Calculated properties

monoclinic MoGeSi (P2₁/m, no. 11); PET-OMat-S (machine-learned potential); volume 15.2 Å3/atom
HfGeO4 (Cmmm), on the lattice of TiGeO4; GW (G0W0 from PBE); calculated lowest direct bandgap 3.906 eV
AlBP2 (Pm), +1% uniaxial strain along [001], other dimensions held; mBJ; directionally averaged hole effective mass (harmonic mean) 0.426 m_e
rhombohedral ordered InSe₀.₅S₀.₅ (R3m, no. 160); DFT-LDA; K_0 38 GPa
trigonal GeTi₃C₃Sn (P3m1, no. 156); rVV10; crystal density 4.750 g cm⁻³; average nearest-neighbor distance ⟨d_NN⟩ 2.163 Å; lattice constant a 3.599 Å; unit cell dimension c 11.56 Å; average Ti-site bond length (first coordination sphere) 2.088 Å
Sr2SbNbTe6 (P-3m1); LAK (remark: doubtful: it includes the strain energy of another functional's geometry); enthalpy of formation -0.51 eV per atom
orthorhombic ordered Mg₀.₅Zn₀.₅O (Pmc2₁, no. 26), +1% uniaxial strain along [100]; DFT (r2SCAN); E(ε) − E(0) 0.466 meV atom⁻¹; uniaxial stress (tension positive) 1.262 GPa
tetragonal HfO₂; GW (G0W0 from LDA); calculated lowest direct bandgap 6.528 eV; vs experimental value: HfO2 (phase not stated): smallest direct gap = 5.9 eV
cubic TmNiP (F4̄3m, no. 216); PET-OMat-S (machine-learned potential) (remark: without LO-TO splitting); highest-frequency Γ mode without LO–TO splitting 238 1/cm
trigonal ordered WS₀.₂₅Se₁.₇₅ (P3m1, no. 156), -1.2% biaxial strain in the (0001) plane; DFT (PBE); directionally averaged hole effective mass (harmonic mean) 1.040 m_e
Mo2S3Te (Imm2), +0.8% uniaxial strain along [100]; PET-MAD-S 1.6+D3(BJ) (machine-learned potential); E(ε) − E(0) 0.665 meV atom⁻¹; uniaxial stress (tension positive) 1.325 GPa
La2PdSiO6 (P4/mmm); LAK (remark: doubtful); DOS near E_F (about ±0.2 eV) 0.109 states/eV per atom
magnetite (Fe3O4) (Fd-3m), -2.4% biaxial strain in the (001) plane; DFT (PBE) (remark: not the ground state; doubtful); DOS near E_F (about ±0.4 eV) 1.055 states/eV per atom; E(ε) − E(0) 4.581 meV atom⁻¹
OsRuAs4 (P2/m); DFT (PBEsol) (remark: doubtful); directionally averaged hole effective mass (harmonic mean) 0.849 m_e
monoclinic NiPS₃ (C2/m, no. 12); hybrid DFT (HSE06); calculated lowest direct bandgap 2.959 eV; largest on-site spin moment 1.464 Bohr magnetons; vs experimental value: band gap = 1.6 eV (monoclinic, approximate), ordered moment = 1.05 μB (monoclinic layered honeycomb, for Ni, quoted from earlier experiment)
elpasolite Cs₂NaInCl₆, +0.8% biaxial strain in the (001) plane; DFT (PBEsol) (remark: doubtful); directionally averaged hole effective mass (harmonic mean) 1.618 m_e
orthorhombic Hf₃NbO₈ (Amm2, no. 38), -1% uniaxial strain along [010]; DFT (PBEsol); E(ε) − E(0) 0.900 meV atom⁻¹; uniaxial stress (tension positive) -2.544 GPa
hexagonal ordered Ge₁.₅Sn₁.₅N₄ (P6̄, no. 174), +2.4% biaxial strain in the (0001) plane; DFT (PBE); calculated band gap E_g 0.19 eV
trigonal Mg₂CdZn₃O₆ (P3m1, no. 156), +2.4% biaxial strain in the (11-20) plane, other dimensions held; r2SCAN+D4; directionally averaged hole effective mass (harmonic mean) 1.192 m_e
monoclinic ordered Ga₀.₅Al₀.₅N (Cm, no. 8), +1.2% biaxial strain in the (001) plane; DFT (PBE); directionally averaged hole effective mass (harmonic mean) 0.697 m_e; E(ε) − E(0) 3.439 meV atom⁻¹; average in-plane stress (σ_xx + σ_yy)/2 (tensile > 0) 4.152 GPa
Sn4Se5S3 (Cm), +4.5% uniaxial strain along [001]; PBE+D3(BJ); lattice constant a 13.02 Å; lattice constant b 7.525 Å; unit cell dimension c 6.217 Å; crystal density 5.266 g cm⁻³; average nearest-neighbor distance ⟨d_NN⟩ 2.650 Å; d_min(S–first shell) 2.601 Å
trigonal Bi₃Te₂Se (P3m1, no. 156), -0.8% biaxial strain in the (0001) plane; PBE+D3(BJ); (0001) out-of-plane strain 0.897 %
4H-ZnS, -1.5% biaxial strain in the (0001) plane; DFT (r2SCAN); volume 19.1 Å3/atom; vs experimental value: unstrained ZnS (4-layer polytype, P63mc): volume = 19.81 Å³/atom (diffraction)
ordered W₀.₅Mo₀.₅S₂, atomically thin sheet, +1.6% uniaxial strain along a shortest lattice vector; DFT (PBEsol); calculated lowest direct bandgap 1.749 eV